First-principles data

- ordered In0.6Ga0.4P (space group I-4m2): DFT (r2SCAN) unit-cell parameter a 4.038 Å, cell length c 28.78 Å, density ρ 4.521 g cm⁻³, average nearest-neighbour interatomic distance 2.453 Å
- AlSiTe3 (space group C2/m), +1.5% biaxial strain in the (001) plane: r2SCAN+rVV10 unit-cell parameter a 6.958 Å, cell length b 12.06 Å, cell length c 7.499 Å, density ρ 4.856 g cm⁻³, average nearest-neighbour interatomic distance 2.544 Å, shortest Al–neighbor distance in the first coordination shell 2.851 Å
- La2Pd2Sn intermetallic (space group Immm): DFT (r2SCAN) unit-cell parameter a 4.734 Å, cell length b 6.021 Å, cell length c 8.577 Å, density ρ 8.277 g cm⁻³, average nearest-neighbour interatomic distance 2.880 Å
- titanium oxide (Ti6O) (space group P-31m), [0001] axis strained uniaxially by +1.2%: DFT (r2SCAN) unit-cell parameter a 5.090 Å, cell length c 4.784 Å, density ρ 4.691 g cm⁻³, average nearest-neighbour interatomic distance 2.093 Å, shortest O–neighbor distance in the first coordination shell 2.093 Å, longest O–X distance (X = first-shell neighbor) 2.093 Å; vs experiment: unstrained Ti6O (P-31m): a = 5.13, c = 4.74 Å (diffraction)
- Zr2Pt2GaAl intermetallic (space group P-6m2): DFT (r2SCAN) unit-cell parameter a 4.478 Å, cell length c 5.942 Å, density ρ 10.77 g cm⁻³, average nearest-neighbour interatomic distance 2.705 Å
- cobalt gallium germanide (Co4Ga3Ge) (space group P4/mmm), [110] axis strained uniaxially by +1%: DFT (r2SCAN) unit-cell parameter a 2.872 Å, cell length c 11.40 Å, density ρ 9.137 g cm⁻³, average nearest-neighbour interatomic distance 2.454 Å, shortest Ga–neighbor distance in the first coordination shell 2.457 Å, longest Ga–X distance (X = first-shell neighbor) 2.535 Å
- sodium ruthenium fluoride (NaRuF6) (space group R-3), (0001)-plane biaxial strain: -1%: DFT (r2SCAN) unit-cell parameter a 5.179 Å, cell length c 14.84 Å, density ρ 3.442 g cm⁻³, average nearest-neighbour interatomic distance 1.919 Å, shortest Ru–neighbor distance in the first coordination shell 1.867 Å, longest Ru–X distance (X = first-shell neighbor) 1.867 Å; vs experiment: unstrained NaRuF6 (R-3): a = 5.31, c = 14.77 Å (powder XRD)
- KRbNaInF6 (space group F-43m): hybrid DFT (HSE06) unit-cell parameter a 8.689 Å, density ρ 3.811 g cm⁻³, average nearest-neighbour interatomic distance 2.293 Å
- La2TaNb3Ir4 (space group C222): DFT (r2SCAN) unit-cell parameter a 6.342 Å, cell length b 10.59 Å, cell length c 6.332 Å, density ρ 11.76 g cm⁻³, average nearest-neighbour interatomic distance 2.754 Å
- Hf2PtS5Se (space group P3m1), +1% uniaxial strain along [1-100]: r2SCAN+D3(BJ) unit-cell parameter a 3.642 Å, cell length c 17.05 Å, density ρ 6.752 g cm⁻³, average nearest-neighbour interatomic distance 2.503 Å, shortest Se–neighbor distance in the first coordination shell 2.651 Å, longest Se–X distance (X = first-shell neighbor) 2.660 Å
- AlB5N6 (space group P3m1), at 5 GPa: DFT (r2SCAN) unit-cell parameter a 2.631 Å, cell length c 13.09 Å, density ρ 3.492 g cm⁻³, average nearest-neighbour interatomic distance 1.569 Å, shortest B–neighbor distance in the first coordination shell 1.523 Å, longest B–X distance (X = first-shell neighbor) 1.610 Å
- ScMnRhPt intermetallic (space group F-43m): DFT (r2SCAN) unit-cell parameter a 6.319 Å, density ρ 10.47 g cm⁻³, average nearest-neighbour interatomic distance 2.736 Å
- ordered Sn0.25Ge0.75O (space group P1), (001)-plane biaxial strain: +2.25%: r2SCAN+rVV10 unit-cell parameter a 4.917 Å, cell length b 5.229 Å, cell length c 5.270 Å, density ρ 4.917 g cm⁻³, average nearest-neighbour interatomic distance 1.942 Å, shortest Ge–neighbor distance in the first coordination shell 1.899 Å
- calcium platinum lead oxide (CaPtPb2O6) (space group Cmmm): DFT (r2SCAN) unit-cell parameter a 7.566 Å, cell length b 10.69 Å, cell length c 3.489 Å, density ρ 8.776 g cm⁻³, average nearest-neighbour interatomic distance 2.100 Å, shortest Pt–neighbor distance in the first coordination shell 1.990 Å
- ordered ZnSe0.25Te0.75 (space group R3m): DFT (r2SCAN) unit-cell parameter a 4.250 Å, cell length c 41.56 Å, density ρ 5.542 g cm⁻³, average nearest-neighbour interatomic distance 2.572 Å
- ordered Si0.1Ge0.9 (space group I-4m2), [110] axis strained uniaxially by -1.6%: hybrid DFT (HSE06) unit-cell parameter a 3.978 Å, cell length c 28.40 Å, density ρ 5.038 g cm⁻³, average nearest-neighbour interatomic distance 2.440 Å, shortest Ge–neighbor distance in the first coordination shell 2.416 Å, longest Ge–X distance (X = first-shell neighbor) 2.453 Å